DFT results

Within r2SCAN, LiBa2Sr2B3N6 (Fmmm) is found to have a mean atomic volume of 15.9 Å³/atom. Mg4Sc5Ni (P4/mmm) was studied in SevenNet-0 (machine-learned potential) (remark: doubtful: it relaxed to a cell whose proportions differ from the given one's by over 8%), where its mean atomic volume equals 21.8 Å³/atom. Within PBEsol, Sr2MgSn (Fm-3m) is found to have a mean atomic volume of 32.2 Å³/atom. AlAu8 (C2/m) was studied in EAM (force field), where its mean atomic volume equals 17.0 Å³/atom. Within MACE-MPA-0 (machine-learned potential), In2ZnCu2Se4S (Cm) is found to have a mean atomic volume of 24.4 Å³/atom. Mo3V8 (C2/m) was studied in r2SCAN, where its mean atomic volume equals 13.8 Å³/atom. Cs2CaICl3 (Immm) was studied in PET-MAD-S 1.6 (machine-learned potential), where its mean atomic volume equals 41.1 Å³/atom. GeP (R-3m) was studied in r²SCAN+D3(BJ), where its mean atomic volume equals 21.7 Å³/atom. When GeP (C2/m) is measured, the volume is 20.75 Å³/atom (90 K, diffraction). RhYGe (Pnma) was studied in MACE-MPA-0 (machine-learned potential), where its mean atomic volume equals 19.1 Å³/atom. SnAgGe2Te4 (P2/m) was studied in SevenNet-l3i5 (machine-learned potential), where its mean atomic volume equals 28.0 Å³/atom. Ni3CuAu5 (Fmm2) was studied in SevenNet-0 (machine-learned potential) (remark: doubtful: it relaxed to a cell whose proportions differ from the given one's by over 8%), where its mean atomic volume equals 15.1 Å³/atom. Within MACE-MPA-0 (machine-learned potential), CdMn3Ge2 (P6/mmm) (remark: doubtful: it relaxed to a cell whose proportions differ from the given one's by over 8%) is found to have a mean atomic volume of 16.9 Å³/atom. Within r2SCAN, Hf2CoSi2 (C2/m) is found to have a mean atomic volume of 15.4 Å³/atom. BiLaMgBaO5 (Imm2) was studied in PBEsol, where its mean atomic volume equals 15.0 Å³/atom. Co11Si5 (Pm-3m) was studied in LDA, where its mean atomic volume equals 10.1 Å³/atom. CrMoRu6Al4 (Amm2) was studied in MACE-MPA-0 (machine-learned potential), where its mean atomic volume equals 13.8 Å³/atom. Within PET-OMat-S (machine-learned potential), ordered CuIn0.5Al0.5S1.5Te0.5 (P1) is found to have a mean atomic volume of 22.2 Å³/atom. CaAuIn2 (Cmcm) was studied in r2SCAN, where its mean atomic volume equals 23.6 Å³/atom. In the lab, it shows a volume of 23.29 Å³/atom (diffraction). Ni8Pt2Fe (C2/m) was studied in EAM (force field), where its mean atomic volume equals 11.3 Å³/atom. ullmannite NiSbS was studied in r2SCAN, where its mean atomic volume equals 17.4 Å³/atom. Experiment gives it a volume of 16.95 Å³/atom (diffraction). Within MACE-MPA-0 (machine-learned potential), CdRe3Ge2 (P6/mmm) is found to have a mean atomic volume of 18.2 Å³/atom. Within PET-OMat-S (machine-learned potential), Al12Sc3ZrHf4 (P1) is found to have a mean atomic volume of 18.7 Å³/atom. InPt2Sr2 (C2/c) was studied in r2SCAN, where its mean atomic volume equals 25.2 Å³/atom. Experiment gives it a volume of 24.86 Å³/atom (diffraction). Within r2SCAN, Mn6SiGeC2 (I-42m) (remark: doubtful) is found to have a mean atomic volume of 11.5 Å³/atom. Within r²SCAN+rVV10, ordered MoSe0.5Te1.5 (C2/m) is found to have a mean atomic volume of 24.5 Å³/atom. Within BEEF-vdW, Os2CeSi2 (I4/mmm) is found to have a mean atomic volume of 17.3 Å³/atom. Ba2VO4 (Fmmm) was studied in PET-OMat-S (machine-learned potential), where its mean atomic volume equals 15.8 Å³/atom. GaRbCs2F6 (Fm-3m) was studied in PBEsol, where its mean atomic volume equals 19.0 Å³/atom. Within PBEsol, Sr3NBi (P6_3/mmc) is found to have a mean atomic volume of 28.6 Å³/atom. Co2Mo2W (I4mm) was studied in PET-OMat-S (machine-learned potential), where its mean atomic volume equals 13.8 Å³/atom. IrFe8 (I4/mmm) was studied in PBEsol (remark: doubtful), where its mean atomic volume equals 10.7 Å³/atom. Pt2Rh (I4_1/amd) was studied in r2SCAN, where its mean atomic volume equals 14.8 Å³/atom.